compound  space group  system  expt.  theory  calculated direct gap E_g,dir [eV]
CdS(11-20) slab  R3m  8.2 Å thick layer  bulk CdS (P63mc): band gap = 2.58 eV (at 1.3 K)  HSE06  2.762